First-principles data

In experiments on GdNbO4 (C2/c), the optical gap is 4.93 eV (from a fit that allows for excitons, at an unstated temperature, by diffuse reflectance, on a powder). GdNbO$_4$ in C2/c, #15 was studied in HSE06 hybrid DFT (remark: doubtful: the k-points may have missed a band edge, or a crossing of bands), where its theoretical E$_{gap}$ equals 5.2 eV. Within TASK, the (11-20) surface of In2Ga2PSb3 in R-3m (9.9 Å film) is found to have a theoretical E$_{gap}$ of 0.0 eV. Within HSE06 hybrid DFT, the (010) facet of Bi$_3$AsS$_3$ in P2$_1$/m, #11 (slab thickness = 4.1 Å) is found to have a theoretical E$_{gap}$ of 1.5 eV. A (001) film of ZrIn$_2$ (about 14 Å thick, with tin in place of the outermost indium) was studied in HISS, where its theoretical E$_{gap}$ equals 0.0 eV. Within evGW0@PBEsol, YSc3AlN5 in Imm2 is found to have a theoretical E$_{gap}$ of 1.2 eV. Within HSE06 hybrid DFT, the (11-20) surface of NbCrGaC in P63mc (7.5 Å film) is found to have a theoretical E$_{gap}$ of 0.0 eV. Within HISS, the (10$\bar{1}$0) facet of Zr$_3$Ir$_2$RhGa$_3$ in P$\bar{6}$2m, #189 (slab thickness = 6.2 Å) is found to have a theoretical E$_{gap}$ of 0.0 eV. LaScAl2 in P4/mmm was studied in BLYP, where its theoretical E$_{gap}$ equals 0.0 eV. The (11$\bar{2}$0) facet of CdInPS in R3m, #160 (slab thickness = 6.2 Å) was studied in HSE03, where its theoretical E$_{gap}$ equals 2.0 eV. Within HSE06 hybrid DFT, AgHg$_2$AlTe$_4$ in I$\bar{4}$2m, #121 is found to have a theoretical E$_{gap}$ of 0.9 eV. Within DFT (PBEsol), WIrRh in P2$_1$/m, #11 is found to have a theoretical E$_{gap}$ of 0.0 eV. Within GW (G0W0 from r2SCAN), ZrSn$_3$O$_8$ in Immm, #71 is found to have a theoretical E$_{gap}$ of 3.8 eV. YBiC$_3$N$_6$ in R3c, #161 was studied in HSE06 hybrid DFT, where its theoretical E$_{gap}$ equals 3.9 eV. Within r2SCAN meta-GGA, LuCuC in P4$_2$/mmc, #131 is found to have a theoretical E$_{gap}$ of 0.0 eV. The (101) facet of SrRhGa in P4/nmm, #129 (slab thickness = 11.2 Å) was studied in HSE06 hybrid DFT, where its theoretical E$_{gap}$ equals 0.0 eV. Within r2SCAN meta-GGA, the (11$\bar{2}$0) facet of Y$_2$SnC in P6$_3$/mmc, #194 (slab thickness = 3.6 Å) is found to have a theoretical E$_{gap}$ of 0.0 eV.